{"compound": "ZnSiCS", "system": "film with its surfaces parallel to the (112̄0) planes, about 8 Å thick (on the ordered crystal's own axes), with Se for the outermost S", "method": "GGA-PBE", "valence band maximum below the vacuum level [eV]": 4.71}
{"compound": "tsumoite (bismuth monotelluride)", "system": "neutral interstitial B atom (Bᵢ), 36-atom cell, Bi-rich", "method": "MACE-MPA-0+D3(BJ) (machine-learned potential)", "defect formation enthalpy ΔHf [eV]": 2.72}
{"compound": "cuprite-type Ag2O", "space_group": "Pn-3m", "expt.": "volume 17.50 Å³/atom (diffraction)", "method": "LDA", "V/N [Å³ per atom]": 16.6}
{"compound": "orthorhombic Sn₃Se₂Te(100) surface", "space_group": "Immm", "system": "8.7 Å film", "method": "HSE", "computed minimum direct band gap [eV]": 0.961}
{"compound": "Ru2IrAg", "space_group": "Pmmm", "system": "Pd substituting for Ru, 25% Pd", "method": "GGA-PBE", "D(E) averaged from about 0.4 eV below to about 0.4 eV above EF [states/eV per atom]": 1.141}
{"compound": "Y₃BiO₄Cl₄", "system": "2D sheet", "method": "RPBE", "remark": "doubtful", "conduction band minimum below the vacuum level [eV]": 2.50}
{"compound": "alpha-elemental iron", "system": "substitutional Ni atom (Ni_Fe), 1 in 32", "method": "GGA-PBEsol", "substitution energy [eV]": 0.34}
{"compound": "tetragonal HfTa₂C₃(001) surface", "space_group": "I4/mmm", "system": "13.5 Å film", "method": "GGA-PBE", "computed Eg [eV]": 0.00}
{"compound": "ordered BaGe₀.₅Si₀.₅", "system": "film with its surfaces parallel to the (010) planes, about 8 Å thick (on the ordered crystal's own axes), with Sb for the outermost Si", "method": "GGA-PBE", "electron work function [eV]": 3.17}
{"compound": "In2Te5", "space_group": "I4/m", "system": "(100) surface, 8.0 Å film", "method": "GGA-PBEsol", "valence band maximum below the vacuum level [eV]": 5.37}
{"compound": "monoclinic PdSeS(001) surface", "space_group": "P2₁/c", "system": "11.6 Å film", "method": "GGA-PBE", "electron work function [eV]": 4.68}
{"compound": "tetragonal ordered Sn₀.₅Ge₀.₅O₂", "space_group": "P4̄2₁m", "system": "vanadium substituting for Sn, 25% V", "method": "GGA-PBEsol", "total magnetic moment per cell [μ_B]": 1, "largest local magnetic moment (spin contribution) [μ_B]": 0.949}
{"compound": "HfTa4C5", "space_group": "C2/m", "system": "neutral C vacancy (next to 6 Ta), 30-atom cell", "method": "GGA-PBEsol", "D(E) averaged from about 0.4 eV below to about 0.4 eV above EF [states/eV per atom]": 0.295}
{"compound": "Nb2AsP", "space_group": "Imm2", "system": "(010) surface, 5.1 Å film", "method": "RPBE", "electron work function [eV]": 4.26}
{"compound": "nitratine (nitrate of soda)", "space_group": "R3̄c", "system": "neutral N self-interstitial (Nᵢ), 30-atom cell", "method": "RPBE", "total magnetic moment per cell [μ_B]": 1, "largest local magnetic moment (spin contribution) [μ_B]": 0.331}
{"compound": "hexagonal ScGa₃C₃", "space_group": "P6̄m2", "method": "r²SCAN", "D(E) averaged from about 0.2 eV below to about 0.2 eV above EF [states/eV per atom]": 0.544}
{"compound": "cubic Te₃Se₅", "space_group": "Pm3̄m", "method": "LDA", "remark": "doubtful: it includes the strain energy of another functional's geometry", "mixing enthalpy (reference states: Te and Se, both in space group Pm3̄m) [meV atom⁻¹]": 2.169}
{"compound": "aluminium antimonide(110) surface", "system": "11.0 Å film", "expt.": "bulk AlSb (zincblende, F-43m): band gap 1.62 eV", "method": "SCAN", "computed Eg [eV]": 0.74}
{"compound": "trigonal GaBN₂(112̄0) surface", "space_group": "P3m1", "system": "5.7 Å film", "method": "vdW-DF-cx", "computed Eg [eV]": 1.98}
{"compound": "orthorhombic GaAl₂As₃(001) surface", "space_group": "Immm", "system": "11.2 Å film", "method": "SevenNet-0 (machine-learned potential)", "surface energy γ [J m-2]": 0.38}
{"compound": "monoclinic ordered Hf₀.₅Ti₀.₅O₂(010) surface", "space_group": "P2₁/m", "system": "5.5 Å film", "method": "GGA-PBE", "conduction band minimum below the vacuum level [eV]": 3.71}
{"compound": "tetragonal LaSi₂TaO₈(100) surface", "space_group": "I4̄m2", "system": "10.3 Å film", "method": "HSE06@PBE", "conduction band minimum below the vacuum level [eV]": 3.22}
{"compound": "rhombohedral In₄GaP₂As₃(112̄0) surface", "space_group": "R3m", "system": "4.2 Å film", "method": "PBE+D3", "remark": "doubtful: it includes the strain energy of another functional's geometry", "surface energy γ [J m-2]": 0.52}
{"compound": "beta-cobalt metal(001) surface", "system": "19.3 Å film", "method": "GGA-PBEsol", "mean nearest-neighbour (NN) spacing [Å]": 2.428, "film thickness (nucleus to nucleus) [Å]": 17.19, "shortest interatomic contact [Å]": 2.400}